At the DFT (PBEsol) level, a (100)-oriented surface of Cs2CaCl2I2 (I4/mmm) (slab thickness = 13.5 Å) shows a theoretical direct band gap of 3.859 eV.

According to DFT-LDA, MgPbSSe (P-6m2) has a theoretical direct band gap of 0.958 eV.

At the HSE06+D3(BJ) level, an ultrathin sheet of ordered HfS1.75Se0.25 (Cm) (1-layer) shows a theoretical direct band gap of 1.918 eV and a directionally averaged hole effective mass (harmonic mean) of 0.253 mₑ.

According to HISS, a (100) film of CuGa2AsTe2 (about 10 Å thick (on the ordered crystal's own axes), with P for the outermost As) has a theoretical direct band gap of 0.661 eV.

According to DFT-LDA, an ultrathin sheet of BSe (Fmm2) (1-layer) has a theoretical direct band gap of 3.152 eV.

According to DFT-LDA, a (100)-oriented surface of Ca2CdAsBi (Cmc2_1) (slab thickness = 8.9 Å) has a theoretical direct band gap of 0.192 eV.

According to sX-LDA, a (110)-oriented surface of rocksalt BaPo (slab thickness = 12.5 Å) has a theoretical direct band gap of 1.254 eV.

At the HISS+SOC level, a sheet of MoSSe (Pnnm) (3 layers) shows a theoretical direct band gap of 2.007 eV and a directionally averaged hole effective mass (harmonic mean) of 0.971 mₑ.

According to HSE03, InGa2BAs4 (Cm) has a theoretical direct band gap of 0.449 eV.

According to HISS, the (110) surface of CsRbBr2F2 (I4mm) (11.8 Å film) has a theoretical direct band gap of 4.666 eV.

At the hybrid DFT (HSE06) level, a (010)-oriented surface of In2SnTeO8 (Cmmm) (slab thickness = 10.5 Å) shows a theoretical direct band gap of 2.673 eV.

At the DFT-LDA level, a sheet of GeSSe (Pmm2) (1 layer) shows a theoretical direct band gap of 0.499 eV.

At the hybrid DFT (HSE06) level, a (010)-oriented surface of ordered Sc0.75Ga0.25N (C2/m) (slab thickness = 7.8 Å) shows a theoretical direct band gap of 1.809 eV.

At the hybrid DFT (HSE06) level, K2OsO2Cl4 (I4/mmm) shows a theoretical direct band gap of 3.456 eV.

According to hybrid DFT (HSE06), the (100) surface of Al5As3Sb2 (Imm2) (8.3 Å film) has a theoretical direct band gap of 1.643 eV.

At the HSE06@PBE level, CdCl2 (R-3m) shows a theoretical direct band gap of 4.985 eV. In experiments on CdCl2 (R-3m), the band gap is 6.4 eV (single crystal, near-normal-incidence reflectance).

According to hybrid DFT (HSE06), a (11-20)-oriented surface of BaTiSe3 (P3m1) (slab thickness = 4.5 Å) has a theoretical direct band gap of 2.619 eV. In experiments on bulk BaTiSe3 (P31c), the band gap is 0.2 eV (lowest absorption edge in polarised infrared transmission).

At the GW (G0W0@PBE) level, ordered SnS0.5Se1.5 (Cm) shows a theoretical direct band gap of 1.561 eV.

At the DFT (PBEsol) level, the (100) surface of Ca3Ag2F8 (P2/m) (20.0 Å film) shows a theoretical direct band gap of 2.034 eV.

According to hybrid DFT (HSE06), RbScTe2 (P6_3/mmc) has a theoretical direct band gap of 2.307 eV and a directionally averaged hole effective mass (harmonic mean) of 0.355 mₑ.

At the HISS level, Rb2CuAuCl2Br4 (I4/mmm) shows a theoretical direct band gap of 1.187 eV and a directionally averaged hole effective mass (harmonic mean) of 0.325 mₑ.

At the hybrid DFT (HSE06) level, a (010)-oriented surface of K2HgCl4 (C2/m) (slab thickness = 10.4 Å) shows a theoretical direct band gap of 4.189 eV.

According to hybrid DFT (HSE06), a (100)-oriented surface of ordered Cd0.2Hg0.8Se0.6Te0.4 (Imm2) (slab thickness = 8.9 Å) has a theoretical direct band gap of 1.285 eV.

At the BEEF-vdW level, ordered Mg0.5Zn0.5O (Pna2_1) shows a theoretical direct band gap of 2.391 eV. In the lab, Mg0.5Zn0.5O (alloy, P63mc) shows a band gap of 4.5 eV (film).

According to hybrid DFT (HSE06), a film with its surfaces parallel to the (010) planes of ordered InP0.8Sb0.2 (~11 Å thick ({110} of the parent cubic lattice)) has a theoretical direct band gap of 1.140 eV.

According to DFT (PBEsol), a (001)-oriented surface of NaSO2 (P2/c) (slab thickness = 5.8 Å) has a theoretical direct band gap of 2.764 eV.

At the hybrid DFT (HSE06) level, a (100)-oriented surface of ordered In0.2Al0.8Sb (I-4) (slab thickness = 14.8 Å) shows a theoretical direct band gap of 0.678 eV.

According to hybrid DFT (HSE06), a (11-20)-oriented surface of LuTeH (P-6m2) (slab thickness = 5.8 Å) has a theoretical direct band gap of 1.679 eV.

At the hybrid DFT (HSE06) level, the (11-20) surface of SrNiF6 (R-3m) (10.7 Å film) shows a theoretical direct band gap of 3.759 eV.

At the HISS level, a film with its surfaces parallel to the (11-20) planes of Rb2K2BeAs2 (around 8 Å in thickness, indices relative to the ordered structure's axes, outermost Be exchanged for Mg) shows a theoretical direct band gap of 0.933 eV.

According to HSE12s+SOC, a (10-10)-oriented surface of Rb2LiRhBr6 (P-3m1) (slab thickness = 18.9 Å) has a theoretical direct band gap of 3.290 eV.

At the HISS level, ordered Hg0.6Zn0.4Te (C2) shows a theoretical direct band gap of 1.032 eV.